Simulation summary

tetragonal germanium oxide
functional: HSE06@PBE
computed E_g: 2.96 eV
expt.: band gap 4.68 eV (rutile, 10 K, optical absorption)

cubic ordered BaZr0.5Ti0.5O3 [Fm-3m, cubic], initial structure: R3m
functional: GGA-PBEsol
computed E_g: 2.34 eV
expt.: BaZr0.5Ti0.5O3 (alloy, Pm-3m): band gap 3.3 eV (diffuse reflectance)

orthorhombic ordered Sn0.5Ge0.5O2 [Pnc2, orthorhombic], -3% isotropic strain within the (001) plane
functional: PBE0@PBE
computed E_g: 4.29 eV

tetragonal BaAl2HfO6 [P4/mmm, tetragonal], pressurized to 6 GPa
functional: GGA-PBE
computed E_g: 2.11 eV

SnGeSi2O8 [Cmm2], -1% uniaxial strain along [100]
functional: HSE06@PBE
computed E_g: 4.05 eV

Na2Sb4O11 [R-3c], +1% biaxial strain in the (10-10) plane
functional: r2SCAN meta-GGA
computed E_g: 1.57 eV

PtNi3 [C2/m], spins ferromagnetic
functional: AM05
computed E_g: 0.00 eV

rhombohedral Pd3Cu3Ge2 [R-3m, rhombohedral], pressurized to 4 GPa
functional: DFT-LDA
computed E_g: 0.00 eV

trigonal Sr2ZrSnS6 [P-3m1, trigonal], pressurized to 4.5 GPa
functional: HSE06 hybrid DFT
computed E_g: 0.98 eV

27R-silicon carbide [R3m, rhombohedral], +2.4% axial strain in the [1-100] direction
functional: GGA-PBEsol
computed E_g: 1.73 eV
expt.: unstrained SiC (4H, P63mc): band gap 3.26 eV (indirect)

HfZr2S3Se3 [P3m1]
functional: HSE06 hybrid DFT
computed E_g: 1.32 eV

δ2-molybdenum mononitride, uniaxial [0001] strain of +2.25%, laterally clamped
functional: DFT-LDA
computed E_g: 0.00 eV
expt.: unstrained MoN (P63mc): band gap 0 eV (a metal, no gap)

monoclinic In4Ga2P5As [Pm, monoclinic]
functional: HSE06@PBE
computed E_g: 1.00 eV

2H-tungsten diselenide, uniaxial [1-100] strain of +2%, laterally clamped
functional: HSE06@PBE
computed E_g: 1.26 eV
expt.: unstrained WSe2 (P63/mmc): band gap 1.22 eV (indirect)

In3Al2GaSe4Te2, sheet
functional: PBE0@PBE
computed E_g: 2.99 eV

monoclinic Al4B3P7 [Cm, monoclinic], -0.5% isotropic strain within the (001) plane
functional: r2SCAN meta-GGA
computed E_g: 1.08 eV

cubic diamond (carbon), -3% biaxial strain in (001), no Poisson relaxation
functional: GFN1-xTB (tight binding)
computed E_g: 5.91 eV
expt.: unstrained C (diamond, Fd-3m): band gap 5.48 eV (CVD)

CuPt-type In0.5Ga0.5As, -2% isotropic strain within the (0001) plane
functional: GGA-PBE
computed E_g: 0.00 eV
expt.: In0.5Ga0.5As (alloy): band gap 0.8 eV (polycrystal, 100 K, direct, n = 5e16 to 2.5e18 cm-3, photoconductivity)

tetragonal HfMoN2 [P4/mmm, tetragonal]
functional: AM05
computed E_g: 0.00 eV

cubic cesium lead trifluoride, -0.75% isotropic strain within the (001) plane
functional: GGA-PBEsol
computed E_g: 2.42 eV

GaAlN2 [R3m], on the lattice of InAlN2
functional: HSE06 hybrid DFT
computed E_g: 2.49 eV

orthorhombic ordered Zr2Ta0.5Nb0.5MoN4 [Fmm2, orthorhombic], +2% isotropic strain within the (001) plane
functional: GGA-PBEsol
computed E_g: 0.00 eV

orthorhombic ordered CsTa0.5Nb0.5O3 [Pmm2, orthorhombic], -3.6% biaxial strain in (001), no Poisson relaxation
functional: WC
computed E_g: 1.85 eV

orthorhombic MgSnO2 [Imma, orthorhombic], uniaxial [010] strain of +1.5%, laterally clamped
functional: PBE+D3(BJ)
computed E_g: 1.66 eV

tetragonal Hf2ZrSnO8 [P-4m2, tetragonal]
functional: GGA-PBE
computed E_g: 2.71 eV

hexagonal Zr3C2 [P63/mmc, hexagonal], in the Ta3C2 lattice
functional: GGA-PBE
computed E_g: 0.00 eV

tetragonal aluminium tantalate (AlTaO4) [P-4m2, tetragonal]
functional: HSE06 hybrid DFT
computed E_g: 4.46 eV

orthorhombic aluminium oxide (Al2O3) [Pnnm, orthorhombic], pressurized to 8 GPa
functional: GW (G0W0 from PBEsol)
computed E_g: 6.32 eV
expt.: Al2O3 (phase not stated) at ambient pressure: band gap 9.0 eV (bulk)

monoclinic ordered In0.2Sc0.6Al0.2N [Cm, monoclinic]
functional: HSEsol
computed E_g: 2.21 eV

orthorhombic HfWO5 [Pmn21, orthorhombic]
functional: HSE03
computed E_g: 2.03 eV

Nowotny–Juza lithium zinc phosphide
functional: r²SCAN+D3(BJ)
computed E_g: 1.55 eV
expt.: band gap 2.04 eV (optical measurement at room temperature)

tetragonal CaCu2Ge2 [I4/mmm, tetragonal]
functional: DFT-LDA
computed E_g: 0.00 eV